Computed values

Task: estimate the rev-vdW-DF2 result for a Bi$_{Te}$ center (site 1 of 3) in Mo$_2$SeTe$_3$ (P3m1, #156) (1/12 substitution).
Answer: substitutional energy 1.34 eV

Task: estimate the GGA-PBEsol result for SnCSi$_{10}$ (C222, #21).
Answer: density 3.022 g/cm³, mean NN distance 2.197 Å, lattice parameter a 5.352 Å, lattice parameter b 15.75 Å, c-axis length 5.363 Å and average bond length from C to its 4 closest atoms 1.959 Å

Task: estimate the LDA result for the (001) face of TiGeSi (P2/c, #13) (9.1 Å thick layer).
Answer: density of electronic states g(E) within roughly 0.2 eV on either side of the Fermi level 0.593 states/eV per atom

Task: estimate the LDA result for the (100) face of SnGe$_3$ (Pmn2$_1$, #31) (slab thickness 6.3 Å, H-passivated).
Answer: EA 3.34 eV

Task: estimate the r²SCAN result for Ga2AlSb3 (P3m1).
Answer: lattice parameter a 4.352 Å and c-axis length 10.64 Å

Task: estimate the GGA-PBE result for the (001) face of cassiterite (tin(IV) oxide) (8.1 Å thick layer).
Answer: mean NN distance 2.022 Å, geometric slab thickness excluding atomic radii 6.699 Å and minimum atomic pair distance r$_{min}$ 1.979 Å

Q: What does SevenNet-0 (machine-learned potential) give for YSc$_3$AlN$_5$ (Cm, #8)?
A: The maximum zone-centre vibrational frequency of the computational cell is 590.9 1/cm.

Task: estimate the GGA-PBEsol result for the (100) face of Al$_3$As$_2$Sb (Imm2, #44) (4.1 Å thick layer).
Answer: ionization potential (IP) 5.47 eV

Q: What does GGA-PBE give for GeSi$_3$ (R3m, #160)?
A: The average volume per atom is 21.3 Å3/atom.

Q: What does RPBE give for hexagonal germanium(IV) oxide (remark: doubtful: it includes the strain energy of another functional's geometry)?
A: The formation energy per atom is -1.41 eV per atom.
Experiment gives it a formation enthalpy of -550 kJ/mol (298 K, thermochemical tables).

Q: What does GGA-PBE give for a Cl$_{N}$ center in Hf$_4$C$_3$N (P4/mmm, #123) (doped at 1 in 4, biaxially strained by +1.6% in the (001) plane)?
A: The lattice parameter a is 4.693 Å, the c-axis length is 4.651 Å, the doped-site bond distance d$_{avg}$, averaged over the 6 nearest neighbours is 2.534 Å and the relative change in mean atomic volume is 1.364 %.

Task: estimate the revTPSS result for α-nickel sulphide (P6$_3$/mmc, #194).
Answer: density of electronic states g(E) within roughly 0.4 eV on either side of the Fermi level 0.709 states/eV per atom